Bi5SbTe8Se, sheet | r2SCAN (remark: doubtful) | CBM depth below vacuum: 4.49 eV
LuTaO4 in Pc, (010) surface, 15.1 Å film | revPBE | CBM depth below vacuum: 3.27 eV
1T-TiSe2 in P-3m1, sheet, 4 layers | LDA | calculated band gap E_g: 0.00 eV [measured: TiSe2 (normal phase, 3 trilayers, P-3m1): band gap 0.04 eV (few layers, film, 3 layers, 300 K, ARPES lineshape fitting)]
WMo2S6, neutral V_S in a sheet, supercell size: 36 atoms | PBEsol | vertical distance between the top and bottom atoms: 3.213 Å | average outward breathing displacement of the defect's nearest neighbours: -0.012 Å | maximum host-atom displacement Δr_max: 0.087 Å
Sb2SeTe2, two-dimensional structure | PBE (remark: doubtful) | CBM depth below vacuum: 3.97 eV
MnVP2 in Pmn21, (010) surface, 10.6 Å film | PBEsol (remark: doubtful) | work function φ: 4.85 eV
ordered Sc0.5Ga0.5N in C2/m | PBE0 | calculated band gap E_g: 3.43 eV
AlInGaAs3 in Cc | r2SCAN | m_e*: 0.07 m0
(111) elemental tantalum surface in Im-3m, 12.5 Å thin film | ADP (force field) | surface energy: 3.24 J m⁻² [measured: Ta (Im-3m): mean surface energy 2.5 J/m² (solid at melting point)]
ordered WSe1.25Te0.75 in Pm, neutral V_Se (site 1 of 5), supercell size: 24 atoms | rev-vdW-DF2 | calculated widest DOS gap near the Fermi level E_F: 0.487 eV | calculated HOMO-LUMO gap: 0.487 eV
ZnSiCS in R3m, two-dimensional structure, N = 2 layers | vdW-DF-C09 (remark: doubtful) | work function φ: 3.77 eV
KAgCu6O4 in R-3m | PW91 (remark: doubtful) | directionally averaged hole effective mass (harmonic mean): 0.787 m0
(10-10) Mn3Ir surface in P63/mmc, 4.4 Å thin film | PBEsol (remark: doubtful) | calculated band gap E_g: 0.00 eV [measured: bulk Mn3Ir (L12 (AuCu3 type), Pm-3m): band gap 0 eV (metallic, no gap)]
Si9C in R3m | PBEsol | V/N: 18.1 Å³/atom
lutetium(III) fluoride in P-3c1 | HSE06@PBE | calculated widest DOS gap near the Fermi level E_F: 10.06 eV | calculated HOMO-LUMO gap: 10.06 eV
(100) alpha-zirconium monosilicide surface in Pnma, 6.9 Å thin film | r2SCAN | electronic DOS in a window of about ±0.2 eV centered on the Fermi energy: 0.469 states/eV per atom
(11-20) ordered In0.5Ga0.5Sb surface in P3m1, 8.9 Å thin film | r2SCAN+rVV10 | CBM depth below vacuum: 3.87 eV
(11-20) indium gallium zinc oxide surface in R3m, 8.4 Å thin film | PBE | surface energy: 0.96 J m⁻²
Rb3InS3 in C2/m, Pb_In, 1-in-4 replacement | HSE06@PBE | total magnetization of the cell: 1 Bohr magnetons | highest spin moment of any atom: 0.125 Bohr magnetons
ordered In0.8Ga0.2Sb0.2As0.8 in Imm2 | PBEsol | volumetric mass density: 5.583 g/cm^3 | average nearest-neighbor distance: 2.583 Å | length of lattice vector a: 4.322 Å | b lattice parameter: 21.48 Å | unit-cell parameter c: 6.091 Å | average distance between Sb and its 4 nearest neighbours: 2.723 Å
C40 CrSi2 in P6222, (0001) surface, 4.2 Å film | PBE (remark: doubtful) | average nearest-neighbor distance: 2.417 Å | z_max − z_min of the slab's atomic positions: 2.234 Å | shortest interatomic distance: 2.417 Å
ordered PbHf0.5Ti0.5O3 in P4mm, neutral O_i, 30-site supercell, all Δμ = 0 relative to the elemental phases | r2SCAN+rVV10 | formation energy E_f: 1.18 eV
In3Ga3As5Sb in Pm, Zn_Ga (site 2 of 3), 1-in-6 replacement | PBE | length of lattice vector a: 7.414 Å | b lattice parameter: 4.262 Å | unit-cell parameter c: 10.47 Å | mean dopant–neighbour distance over the 4 closest atoms: 2.514 Å | lattice volume change on a per-atom basis: -0.464 %
ordered Mg0.2Zn0.8S in Imm2 | MACE-MPA-0 (machine-learned potential) | Debye temperature from elastic constants: 337.1 K
HfGeO4 in I-4m2, (100) surface, 7.7 Å film | PBE | ionization energy: 6.66 eV
(11-20) CuPt-ordered InP0.5As0.5 surface in R3m, 8.5 Å thin film | PBE+D3(BJ) | calculated band gap E_g: 1.25 eV
B19 MoIr in Pmma | LDA (remark: doubtful: it includes the strain energy of another functional's geometry) | ΔE_f: -0.32 eV per atom
InSbSe3 in R3m | r2SCAN+D3(BJ) | V/N: 26.3 Å³/atom
(010) TiTaSi4 surface in Amm2, 5.3 Å thin film | PBE | work function φ: 4.80 eV
GaBSb2 in R3m | SevenNet-0 (machine-learned potential) | V/N: 22.9 Å³/atom
(11-20) silver chromium diselenide surface in R3m, 3.8 Å thin film | PBEsol | highest spin moment of any atom: 3.297 Bohr magnetons
(010) TiGeO4 surface in Cmmm, 6.4 Å thin film | PBE0 | CBM depth below vacuum: 5.27 eV